Simulation summary

AgCuMn₂O₄ [P6₃/mmc]
functional: PBE+U
E_form: -1.46 eV per atom

anatase TiO₂ [I4₁/amd]
functional: SevenNet-0+D3(BJ) (machine-learned potential)
E_form: -3.10 eV per atom
lab value: formation enthalpy = -939.7 kJ/mol (anatase, 298 K)

InAlP2 [F-43m]
functional: r2SCAN+D3(BJ)
volume per atom: 22.7 Å^3/atom

alpha-Ge₃N₄, under biaxial strain of -1% in the (0001) plane
functional: r²SCAN
lattice parameter a: 8.139 Å
unit cell dimension c: 5.984 Å
mass density: 5.300 g/cm^3
mean distance to the closest neighbouring atom: 1.827 Å
shortest Ge nearest-neighbour distance: 1.821 Å
largest Ge–ligand distance in the first coordination shell: 1.846 Å
lab value: unstrained Ge3N4 (α, P31c): a = 8.196, c = 5.93 Å, density = 5.25 g/cm³

Hf₂Ti₃N₅ [R3̄m], uniaxial [112̄0] strain of +1%
functional: MACE-MPA-0 (machine-learned potential)
volume per atom: 10.5 Å^3/atom

TaC [P6₃mc]
functional: RPBE
computed electronic band gap: 0.00 eV

InGaN2 [Cm], +1.8% shear strain between [100] and [010]
functional: PBEsol
computed electronic band gap: 0.42 eV
lab value: In0.5Ga0.5N (alloy, wurtzite, P63mc): band gap = 1.75 eV (film, 295 K, optical absorption)

grattarolaite (Fe₃PO₇), under biaxial strain of +2.4% in the (0001) plane
functional: LDA+U
remark: not the ground state
orientationally averaged effective hole mass (harmonic average): 2.154 mₑ
largest local magnetic moment (spin contribution): 4.292 μ_B
lab value: Fe3PO7 (R3m): ordered moment = 4.14 μB (for Fe, at 4.5 K, by neutron diffraction, on a powder)

Sn₂NiB₂O₆ [P2₁/c]
functional: PBE+U
volume per atom: 13.2 Å^3/atom

Li₂MnNbO₄ [Imma], under biaxial strain of -0.75% in the (010) plane
functional: PBE
largest O–ligand distance in the first coordination shell: 2.257 Å
strain along the (010) plane normal: 0.534 %

Sn4SSeTe2 [P2/m]
functional: PBE
lattice parameter a: 7.525 Å
unit-cell parameter b: 4.364 Å
unit cell dimension c: 7.557 Å
mass density: 5.972 g/cm^3
mean distance to the closest neighbouring atom: 3.026 Å
cell angle beta (conventional cell): 109.5 degrees

GaAlB₂N₄ [Amm2], under uniaxial strain of +2% in the [100] direction, other dimensions fixed
functional: PBEsol
static dielectric constant ε0: 11.0

NaSn₅ [P4̄2₁m]
functional: r²SCAN
computed electronic band gap: 0.00 eV

GeSb2S4, sheet
functional: PBE0@PBE
computed electronic band gap: 1.16 eV

Y₂TaNbO₈ [C2], uniaxial [001] strain of +0.75%
functional: PBEsol
lattice parameter a: 6.983 Å
unit-cell parameter b: 10.88 Å
unit cell dimension c: 5.084 Å
mass density: 6.623 g/cm^3
mean distance to the closest neighbouring atom: 1.957 Å
shortest O nearest-neighbour distance: 1.851 Å

Zr₂CSn MAX phase [P6₃/mmc], under biaxial strain of +0.75% in the (0001) plane
functional: PBEsol
volume per atom: 17.8 Å^3/atom

AuAg₉InSn [Pm]
functional: vdW-DF-cx
electronic density of states near the Fermi level (within about 0.4 eV): 0.290 states/eV per atom

Ti₂GaAl [P4/mmm]
functional: r²SCAN
electronic density of states near the Fermi level (within about 0.2 eV): 0.715 states/eV per atom
mean Fermi velocity ⟨vF⟩: 4.020 10⁵ m/s

TiCd [Pm-3m]
functional: r²SCAN
E − E(P4/nmm): 137.3 meV atom⁻¹

rock-salt CaS [Fm-3m], +1.5% biaxial strain in the (001) plane, other dimensions held
functional: r²SCAN
remark: doubtful
effective mass of electrons: 0.44 mₑ

HfZr₃C₄ [Pm3̄m], under uniaxial strain of +2% in the [111] direction, other dimensions fixed
functional: PBEsol
electronic density of states near the Fermi level (within about 0.2 eV): 0.135 states/eV per atom
energy relative to the unstrained structure: 6.546 meV atom⁻¹
axial stress under uniaxial loading (tensile positive): 8.855 GPa

alpha-Sc
functional: PBEsol
mass density: 3.158 g/cm^3
mean distance to the closest neighbouring atom: 3.168 Å
lattice parameter a: 3.278 Å
unit cell dimension c: 5.080 Å
average nearest-neighbor distance at the 12-coordinate Sc site: 3.223 Å
lab value: density = 3 g/cm³ (298 K), a = 3.309, c = 5.273 Å

Mg2Sn2STe3 [Pmmm], +3% biaxial strain in the (001) plane
functional: PBEsol
lattice parameter a: 4.312 Å
unit-cell parameter b: 6.262 Å
unit cell dimension c: 8.235 Å
mass density: 5.234 g/cm^3
mean distance to the closest neighbouring atom: 2.943 Å
shortest S nearest-neighbour distance: 2.853 Å

InGa₂N₃ [Cm], under biaxial strain of -3% in the (001) plane
functional: PBEsol
orientationally averaged effective hole mass (harmonic average): 0.297 mₑ
energy relative to the unstrained structure: 26.14 meV atom⁻¹
average of the two in-plane principal stresses (tension taken as positive): -11.32 GPa